compound; space group; system; method; calculated E_gap [eV]; experiment
P₃NS₃; R3; -; r²SCAN+rVV10; 2.06; -
GePSeS₂; P2₁/c; -; r²SCAN+D4; 1.97; -
GaSiP; Imm2; -; HSE06 hybrid DFT; 1.71; -
Ce₂GeO₂; I4/mmm; -; HSE06 hybrid DFT; 0.00; -
rock-salt calcium monoselenide; Fm-3m; -; HSE06 hybrid DFT; 3.01; band gap 3.85 eV (NaCl structure, 2 K, indirect, X-Gamma)
Ir₄BaSb₁₂; Im-3; -; r2SCAN meta-GGA; 0.00; -
GaAlCl4; Pnna; start: r²SCAN; GW (G0W0@r²SCAN); 6.92; -
BaGeH; Cmcm; -; r²SCAN+rVV10; 0.00; -
TlSe3Cl; P2/c; -; G0W0 with spin-orbit coupling; 2.44; -
BaY₂O₄ (barium yttrium oxide); Pnma; -; DD-r²SCANH with spin-orbit coupling; 5.93; -
La4N2Se3; C2/c; -; HSE06 hybrid DFT; 2.39; -
MnOsB4; P-6m2; -; DFT (PBE); 0.00; -
Mo₂KSbO₈; P-1; -; G0W0 with spin-orbit coupling; 4.22; -
LiNaAs₂Te₄; R-3m; -; HSE06 hybrid DFT; 1.23; -
Hg₂Lu; I4/mmm; -; r2SCAN meta-GGA; 0.00; -
PO2; Cc; -; HSE06 hybrid DFT; 6.62; -
MgAgSb (magnesium silver antimonide); F-43m; -; r2SCAN meta-GGA; 0.66; MgAgSb (I-4c2): band gap 0.16 eV (estimate from experiment)
HfPbF₆; R-3; -; HSE06 hybrid DFT; 7.09; -
LiIrS₂O₈; C2/m; -; DFT (PBEsol); 1.63; -
WZn₃O₆; R3; -; an optimally tuned hybrid with spin-orbit coupling; 4.70; -
ZrCuCsS₃; Cmcm; -; an optimally tuned hybrid with spin-orbit coupling; 1.70; band gap 1.42 eV (diffuse reflectance)
GaNH₂Te; Cmc2₁; -; HSE06+D3; 3.08; -
CaBrCl; Pca21; -; G0W0 with spin-orbit coupling; 7.05; -
KAuS₂H₂; C2; -; HSE06 hybrid DFT; 4.20; -